HISS gives a film, in (110) orientation, of MgCaSrP₂ (thickness: approx. 8 Å, indexing: ordered cell, substitution: Ba for outermost Ca) a computed lowest direct bandgap of 1.364 eV. HISS+SOC gives the (100) facet of CdCs₂GeTe₄ (I4̄2m) (slab thickness = 4.5 Å) a computed lowest direct bandgap of 2.370 eV. HSEsol gives the (100) facet of ZnBeSe₂ (Pmn2₁) (slab thickness = 9.5 Å) a computed lowest direct bandgap of 3.247 eV. r²SCAN+D4 gives the (100) facet of AlGaNAs (Pmn2₁) (slab thickness = 6.9 Å) a computed lowest direct bandgap of 1.919 eV. r²SCAN predicts that Rb2GeBr2I2 (I4/mmm) has a computed lowest direct bandgap of 1.357 eV. HSEsol gives the (010) facet of Ge₂Si₅C (Cm) (slab thickness = 9.2 Å) a computed lowest direct bandgap of 0.577 eV. LDA predicts that the (110) facet of K₃BP₂ (C2/c) (slab thickness = 12.3 Å) has a computed lowest direct bandgap of 1.371 eV. LDA predicts that a two-dimensional (2D) nanosheet of CdPbBr₂I₂ (C2/m) (2-layer) has a computed lowest direct bandgap of 2.516 eV. HSE06 predicts that the (100) facet of In₅N₂PAs₂ (Imm2) (slab thickness = 3.9 Å) has a computed lowest direct bandgap of 2.400 eV. HSE06 predicts that In3PAs2 (I-4m2) has a computed lowest direct bandgap of 0.685 eV. In the lab, In3PAs2 (alloy, F-43m) shows a band gap of 0.7 eV (0 K, transmission edge and photoluminescence). HSE06 predicts that the (001) facet of Pb₂UTeO₈ (P2₁/c) (slab thickness = 7.9 Å) has a computed lowest direct bandgap of 3.645 eV. sX-LDA gives the (110) facet of HfNH (F4̄3m) (slab thickness = 5.2 Å) a computed lowest direct bandgap of 1.730 eV. HSE06 predicts that double perovskite CaBa₂TeO₆ has a computed lowest direct bandgap of 5.355 eV. PBEsol gives the (100) facet of AlInPAs (Pmn2₁) (slab thickness = 10.2 Å) a computed lowest direct bandgap of 0.991 eV. HSE06 gives the (100) surface of Ag2AlBO4 (I-4) (12.0 Å film) a computed lowest direct bandgap of 2.498 eV. PBEsol+D3(BJ) gives the (311) facet of alpha-Sn (Fd3̄m) (film thickness: 9.9 Å, termination: H) a computed lowest direct bandgap of 0.634 eV. When bulk Sn (α, Fd-3m) is measured, the band gap is 0.0 eV (300 K). HISS+SOC predicts that a two-dimensional (2D) nanosheet of rhombohedral As₂Te₃ (2-layer) has a computed lowest direct bandgap of 0.729 eV and a mh* (harmonic average over directions) of 0.294 mₑ. As measured, bulk As2Te3 (monoclinic, C2/m) has a band gap of 1.0 eV (0 K). HSE06+D3 predicts that a two-dimensional (2D) nanosheet of ordered HfS₀.₅Se₁.₅ (P2/m) (2-layer) has a computed lowest direct bandgap of 1.357 eV and a mh* (harmonic average over directions) of 0.202 mₑ. Experimentally, bulk HfS0.5Se1.5 (alloy, P-3m1) has a band gap of 1.35 eV (300 K, optical absorption edge). r²SCAN gives the (100) surface of RbKCaH4 (I4mm) (11.0 Å film) a computed lowest direct bandgap of 3.616 eV. r²SCAN gives the (110) facet of SnSe (I4/mmm) (slab thickness = 6.0 Å) a computed lowest direct bandgap of 0.645 eV. In the lab, bulk SnSe (orthorhombic (GeS-type, Pnma)) shows a smallest direct gap of 1.07 eV (single crystal, 20 K, photoreflectance). HLE16 predicts that AlPt₂Hf₂Sb (I4̄2d) has a computed lowest direct bandgap of 0.821 eV. LDA predicts that the (010) facet of SnPb₄S₅ (C2/m) (slab thickness = 8.3 Å) has a computed lowest direct bandgap of 1.135 eV. r²SCAN predicts that the (010) surface of HgZnSe2 (Cm) (10.3 Å film) has a computed lowest direct bandgap of 1.222 eV. TPSS predicts that a two-dimensional (2D) nanosheet of PtS₂ (Pbca) (layer count 1) has a computed lowest direct bandgap of 2.096 eV.